Computed values

[rev-vdW-DF2] trigonal W2VSnSe8 (space group #156): density of electronic states g(E) within roughly 0.4 eV on either side of the Fermi level = 0.542 states/eV per atom, spin polarisation in the vicinity of the Fermi level = 18.05 %, maximum spin magnetic moment on a single atom = 1.029 Bohr magnetons
[r2SCAN meta-GGA] TiFeSi2 (space group Fm-3m): calculated E_g = 0.0 eV
[GGA-PBEsol] Mg6TiO8 (space group Fm-3m), +1% uniaxial strain along [001] (remark: doubtful): effective mass of electrons = 2.77 m0
[r2SCAN meta-GGA] δ-HfN: mean atomic volume = 11 Å³ per atom; vs measured: volume 11.53 Å³/atom (diffraction)
[rVV10] orthorhombic MgNi5 (space group #65): mean atomic volume = 12 Å³ per atom
[MACE-MPA-0 (machine-learned potential)] trigonal V3WSi2C6 (space group #156): bulk modulus B = 179 GPa
[rev-vdW-DF2] monoclinic V5Al (space group #12), using the Cr5Al cell parameters: density of electronic states g(E) within roughly 0.2 eV on either side of the Fermi level = 1.306 states/eV per atom
[evGW0@r2SCAN] orthorhombic LiSr2AgP2 (space group #59): calculated E_g = 1.4 eV
[MEAM (force field)] Mn3Fe3Co2Ni2 (space group P4mm), -2.25% biaxial strain in the (001) plane: total energy per atom referenced to zero strain = 7.955 meV/atom, ⟨σ_∥⟩ (tension positive) = -5.146 GPa
[r2SCAN meta-GGA] orthorhombic AlSb (space group #63) (remark: doubtful: it relaxed to a cell whose proportions differ from the given one's by over 8%): formation energy from the elements = 0.0 eV atom⁻¹; vs measured: AlSb (F-43m): formation enthalpy -50.2 kJ/mol, or -0.26 eV/atom
[GGA-PBEsol] beta-cristobalite SiO2 (space group I-42d): harmonic mean of the directional hole effective masses = 3.365 m0
[HSE06+D3] hexagonal LuI3 (space group #176): a-axis lattice constant = 10.48 Å, lattice parameter c = 3.932 Å, volumetric mass density = 4.936 g/cc, mean NN distance = 3.005 Å, shortest bond length from I to its first coordination sphere = 3.005 Å, longest I–neighbour distance in the first coordination sphere = 3.005 Å; vs measured: LuI3 (R-3): density 5.68 g/cm³
[B3LYP] chalcopyrite ZnSiAs2 (space group #122): calculated direct band gap = 2.282 eV; vs measured: smallest direct gap 2.13 eV (300 K, A transition, electroreflectance)
[GGA-PBEsol] cubic HfPdCdAl (space group #216): formation energy from the elements = -0.4 eV atom⁻¹
[GGA-PBEsol] Fe3Co3Mn2 (space group Fmmm) (remark: doubtful): mean atomic volume = 10 Å³ per atom
[PET-OMAD-S (machine-learned potential)] tetragonal In5N3As2 (space group #139), at 12 GPa (remark: doubtful: it relaxed to a cell whose proportions differ from the given one's by over 8%): mean atomic volume = 16 Å³ per atom
[HSE06+D3(BJ)] monoclinic C9H3Br2NO2S (space group #15): calculated direct band gap = 3.729 eV
[GGA-PBEsol] tetragonal Ba2Au3Pb4As (space group #115): min. optical phonon freq. at Γ (imag. as negative) = 17.38 cm⁻¹
[PBEsol+DMFT] orthorhombic SrPdFeAs2 (space group #22), uniaxially strained by +2.4% along [001]: maximum dynamically screened moment of a d shell in the paramagnetic state = 1.914 Bohr magnetons, highest instantaneous on-site magnetic moment of the d electrons = 2.384 Bohr magnetons
[GGA-PBEsol] tetragonal Ni5CdAs (space group #123): density of electronic states g(E) within roughly 0.2 eV on either side of the Fermi level = 0.884 states/eV per atom
[PET-OMat-S (machine-learned potential)] monoclinic ZnTi2Te4 (space group #12) (remark: without LO-TO splitting): highest-frequency Γ mode without LO–TO splitting = 248 cm⁻¹
[vdW-DF3-opt2] monoclinic La3Cu2Zn4 (space group #12): density of electronic states g(E) within roughly 0.2 eV on either side of the Fermi level = 0.873 states/eV per atom
[PBEsol+DMFT] trigonal W2CrTe4Se2 (space group #156): calculated E_g = 0.0 eV
[HSE06 hybrid DFT] Lu2C3N6 (space group C2/m), on the lattice of Y2C3N6: calculated direct band gap = 3.926 eV